Simulation summary

MgZn3O4 (space group P-4m2), +4.5% uniaxial strain along [110] by r2SCAN+rVV10 -> theoretical Eg^dir 1.600 eV; vs lab value: MgZn3O4 (alloy, P63mc): band gap 3.83 eV (film, optical absorption)
ordered Ge0.75Si0.25O2 (space group C2), +0.8% biaxial strain parallel to (010) by HSE06@PBE -> theoretical Eg^dir 5.486 eV
3C-silicon carbide (space group F-43m), +1% biaxial strain parallel to (001) by PBE+D3(BJ) -> theoretical Eg^dir 4.520 eV; vs lab value: unstrained SiC (3C, F-43m): smallest direct gap 6.0 eV (298 K)
α-rhombohedral boron, -1.6% biaxial strain parallel to (10-10) by GW (G0W0 from PBE) -> theoretical Eg^dir 2.234 eV; vs lab value: B (amorphous): smallest direct gap 1.38 eV (film, from spectral dependence of imaginary permittivity, optical constants)
Ge3SSeTe (space group Cm), +2.4% [001] uniaxial strain by HSE06@PBE -> theoretical Eg^dir 0.318 eV
SnGeTe2 (space group Cm), +0.75% biaxial strain in the (001) plane by PBE0 -> theoretical Eg^dir 1.121 eV
Hf3TiO8 (space group P-4m2), at 4 GPa by DFT-PBE -> theoretical Eg^dir 2.329 eV
NbO5Ta (space group Pmc21) by HSE06@PBE -> theoretical Eg^dir 4.554 eV
GeSb4SnTe8 (space group P2/m), -1.5% [100] uniaxial strain by HSE06@PBE (remark: doubtful: the step to a band edge, which was taken from another method's bands, may not hold here) -> theoretical Eg^dir 0.422 eV
Mg3SSe2 (space group P3m1), -0.5% [11-20] uniaxial strain by GW (G0W0 from PBE) -> theoretical Eg^dir 3.875 eV
zirconium disulfide (space group P21/c) by PBE+D3(BJ) -> theoretical Eg^dir 1.005 eV
Pb2ZrSnO6 (space group Amm2) by DFT-r2SCAN -> theoretical Eg^dir 2.962 eV
wurtzite indium phosphide, -2% biaxial strain parallel to (0001) by PBE+D3(BJ) -> theoretical Eg^dir 0.721 eV; vs lab value: InP (P63mc): band gap 1.42 eV (nanostructure, 300 K, photoluminescence)
bayerite H3AlO3 (space group P21/c), -1% biaxial strain in the (100) plane by PBE0@PBE -> theoretical Eg^dir 8.335 eV
O6Se2Ti (space group P21/c), -3% biaxial strain parallel to (100) by r2SCAN+D3(BJ)-ATM -> theoretical Eg^dir 2.744 eV
GeN4Si2 (space group Cc), -1% [001] uniaxial strain by HSE06@PBE -> theoretical Eg^dir 5.105 eV
PTO (space group Pm-3m), using the PbHfO3 cell parameters by PBE+U -> theoretical Eg^dir 2.155 eV
Sr2ZrTiO6 (space group P4mm) by DFT-HSE06 -> theoretical Eg^dir 3.839 eV
ordered Mg0.2Zn0.8O (space group C2/m) by r2SCAN0 -> theoretical Eg^dir 4.809 eV; vs lab value: Mg0.2Zn0.8O (alloy, Fm-3m): smallest direct gap 4.73 eV (film, abstract says band gap)
ZrSi3C4 (space group P3m1) by DFT-r2SCAN -> theoretical Eg^dir 0.768 eV
ordered InSe0.5S0.5 (space group Pm), +1.2% biaxial strain parallel to (001) by DFT (LDA) (remark: doubtful: the gap is so narrow that the bands may be crossed or inverted) -> theoretical Eg^dir 0.043 eV
zirconium germanate (space group I-4m2) by GW (G0W0 from PBEsol) -> theoretical Eg^dir 4.904 eV
TiSiO4 (space group P2) by DFT-r2SCAN -> theoretical Eg^dir 4.280 eV
titanium dioxide (space group P42/nmc), using the ZrO2 cell parameters by DFT-r2SCAN -> theoretical Eg^dir 2.314 eV; vs lab value: unstrained TiO2 (anatase, I41/amd): smallest direct gap 3.98 eV (experiment quoted from earlier work)